DFT results

Calculations on GaAl3N2AsP (Cm) with vdW-DF-cx (remark: doubtful: it includes the strain energy of another functional's geometry) yield a heat of formation of -0.7 eV/atom.

Calculations on BiCuO4 (I-4) with GGA-PBEsol (remark: without LO-TO splitting) yield an ω_max(Γ) of 610 cm-1.

With GGA-PBEsol, we obtain for GaInCuAuSe4 (I-4) a volume per atom of 24 Å3/atom.

Calculations on TiCu2Pt2 (I4/mmm) with MACE-MPA-0 (machine-learned potential) (remark: doubtful: the cell is unstable against strain in DFT) yield a stiffness matrix element C11 of 145.1 GPa, a stiffness matrix element C12 of 181.7 GPa, a stiffness matrix element C13 of 150.5 GPa, a stiffness matrix element C33 of 265.5 GPa and a stiffness matrix element C44 of 68.35 GPa.

Calculations on AlCu (Pm-3m) (+1.6% isotropic strain within the (001) plane) with EAM (force field) (remark: without LO-TO splitting) yield an ω_max(Γ) of 381 cm-1.

Calculations on Zr4C2SbS (P-6m2) with SevenNet-0 (machine-learned potential) yield a Hill-averaged shear modulus G_H of 54.39 GPa, a polycrystalline Young's modulus (Hill) of 143.1 GPa, a stiffness matrix element C11 of 197.4 GPa, a stiffness matrix element C12 of 88.91 GPa, a stiffness matrix element C13 of 100.6 GPa and a stiffness matrix element C33 of 187.1 GPa.

Calculations on Mo2WS2Se4 (Cm) (ε_[010] = +1.2%, uniaxial) with r2SCAN+D3(BJ) yield a volume per atom of 20 Å3/atom.

With GGA-PBEsol, we obtain for ordered GaAs0.2Sb0.8 (R3m) a heat of formation of -0.1 eV/atom.

With rVV10, we obtain for 1T-TiTe2 (remark: without LO-TO splitting) an ω_max(Γ) of 250 cm-1.

Calculations on Zr4AuIn3 (P4/mmm) with HSE yield a heat of formation of -0.4 eV/atom.

With r2SCAN+rVV10, we obtain for PtTiSi (F-43m) (remark: doubtful: it includes the strain energy of another functional's geometry) a relative energy vs. the Pnma polymorph of 31.56 meV atom⁻¹.

With HSE, we obtain for AuAg2Ta3 (C2/m) a N(E) within ~0.4 eV of E_F of 0.622 states/eV per atom, a Hill-averaged shear modulus G_H of 63.17 GPa, a polycrystalline Young's modulus (Hill) of 169.8 GPa, a highest zone-center phonon frequency of the computed cell of 174.9 cm-1, an excess enthalpy over a mechanical mixture of P4/mmm TaAu and P4/mmm TaAg of -11.27 meV atom⁻¹ and a Poisson's ratio from the Hill-averaged bulk and shear moduli of 0.344.

Calculations on Mg3Hg3Se5Te (P3m1) with MACE-MPA-0 (machine-learned potential) yield a lowest zone-center optical phonon frequency (negative if imaginary) of 19.05 cm-1.

With r²SCAN, we obtain for Al2Se3 (I41md) a ρ of 3.468 g/cm^3, a nearest-neighbor distance averaged over all atoms of 2.371 Å, a unit-cell parameter a of 7.094 Å, a c lattice constant of 11.07 Å and a mean bond length at the Al site for 4-fold coordination of 2.412 Å. Measurements on Al2Se3 (α) find a density of 3.91 g/cm³.

With r²SCAN, we obtain for CoLa (R-3m) (remark: without LO-TO splitting) an ω_max(Γ) of 231 cm-1.

Calculations on Y2AgAsTe2 (I-4m2) with r2SCAN+SOC yield a m_h* (harmonic average over directions) of 0.662 m₀.

Calculations on GaB4P4Sb (Imm2) with GGA-PBEsol yield a N(E) within ~0.2 eV of E_F of 0.049 states/eV per atom.

With PET-OMAD-S (machine-learned potential), we obtain for Hg4SSeTe2 (Amm2) a volume per atom of 31 Å3/atom.

Calculations on NaIO3 (R3m) with LDA yield a heat of formation of -1.2 eV/atom. Measurements on NaIO3 (Pnma) find a formation enthalpy of -481.8 kJ/mol (298.15 K, National Bureau of Standards evaluation of thermochemical measurements).

Calculations on TaAlO4 (F-43m) with LDA (remark: doubtful: it includes the strain energy of another functional's geometry) yield a heat of formation of -3.1 eV/atom.

With r²SCAN, we obtain for Rb2TeS2 (Cmc21) (+3% biaxial strain in the (001) plane) (remark: without LO-TO splitting) an ω_max(Γ) of 337 cm-1.

With MACE-MPA-0 (machine-learned potential), we obtain for W3S8O (Cmmm) (at 4 GPa) a volume per atom of 24 Å3/atom.

Calculations on Mo3Nb2Zr (P4/mmm) with PET-OMAD-S (machine-learned potential) yield a stiffness matrix element C44 of 29.12 GPa, a Poisson's ratio from the Hill-averaged bulk and shear moduli of 0.390, an isotropic aggregate V_P of 4.965 km/s, a shear sound speed (polycrystalline) of 2.110 km/s and a Debye temperature from elastic constants of 277.1 K.

With LDA, we obtain for SnPd5 (C2) a N(E) within ~0.2 eV of E_F of 0.664 states/eV per atom.